Calculated properties

When ordered Mg0.25Cd0.25Zn0.5S (space group P3m1, no. 156) (+1.5% [11-20] uniaxial strain) is calculated with PBE+D3(BJ), the volume is 22.1 Å3/atom.
We ran hybrid DFT (HSE06) on raspite (lead tungstate) (space group P21/c, no. 14) (+0.5% [100] uniaxial strain) and found that its computed minimum direct band gap is 3.664 eV. When unstrained PbWO4 (P21/c) is measured, the optical gap is 3.75 eV (6 K, exciton band from reflectance with Kramers-Kronig analysis).
When GeGa2Te4 (space group R-3m) (on the lattice of GeSb2Te4) is calculated with rVV10, the mean distance to the closest neighbouring atom is 2.925 Å and the average distance from the Ga site to its 6 nearest neighbors is 3.051 Å.
When ordered SnGe1.5Si0.5N4 (space group C2/m, no. 12) is calculated with MACE-MPA-0 (machine-learned potential) (remark: without LO-TO splitting), the highest phonon wavenumber at q = 0 (without LO–TO splitting) is 740 cm-1.
We ran DFT-PBE on intermetallic Pb2Al (space group I4/mmm, no. 139) and found that its density is 8.902 g/cm3, its mean distance to the closest neighbouring atom is 3.146 Å, its lattice constant a is 3.572 Å, its unit-cell parameter c is 12.90 Å and its average distance from the Pb site to its 13 nearest neighbors is 3.494 Å.
We ran DFT-PBE on YGaTe2H2 (space group Pmm2) (remark: doubtful: it includes the strain energy of another functional's geometry) and found that its formation energy from the elements is -0.36 eV/atom.
When intermetallic MnCo3Ni (space group R3m, no. 160) is calculated with MEAM (force field), the compression modulus is 187 GPa.
When Ge4SnC3 (space group P3m1) is calculated with DFT (r2SCAN) (remark: doubtful: it includes the strain energy of another functional's geometry), the formation energy from the elements is 0.68 eV/atom.
We ran DFT-PBEsol on NiSi2 (space group Fm-3m) and found that its electronic DOS in a window of about ±0.2 eV centered on the Fermi energy is 0.298 states/eV per atom, its Fermi velocity averaged over the Fermi surface is 6.609 10⁵ m/s, its G_Hill is 51.73 GPa, its Young's modulus (Voigt–Reuss–Hill average) is 140.0 GPa, its elastic stiffness coefficient c11 is 198.9 GPa and its elastic stiffness coefficient c12 is 138.8 GPa.
We ran PET-OMAD-S (machine-learned potential) on Ge3C (space group P3m1, no. 156) and found that its elastic stiffness coefficient c44 is 20.24 GPa.
When intermetallic MnFeNi2 (space group Pmmm, no. 47) ((001) in-plane biaxial strain of -1.2%) is calculated with MEAM (force field), the volume is 11.5 Å3/atom.
When intermetallic W3Ni2Al4 (space group C222, no. 21) is calculated with MACE-MPA-0 (machine-learned potential), the lowest zone-center optical phonon frequency (negative if imaginary) is -83.26 cm-1.
We ran DFT-PBE on the bismuth indium oxide BiIn3O6 (space group R3, no. 146) ((11-20) in-plane biaxial strain of +1.2%) and found that its volume is 14.3 Å3/atom.
We ran HSE06@PBE on a two-dimensional structure of indium monoselenide (InSe) (strained +1.5% along both in-plane axes) and found that its computed minimum direct band gap is 2.176 eV.
When NaSmS2 (space group P4/mmm) is calculated with PET-OMat-S (machine-learned potential) (remark: without LO-TO splitting), the highest phonon wavenumber at q = 0 (without LO–TO splitting) is 260 cm-1.
When monoclinic hafnium oxide ((001) in-plane biaxial strain of +1.5%) is calculated with DFT-PBEsol, the average electron effective mass is 1.32 m_e.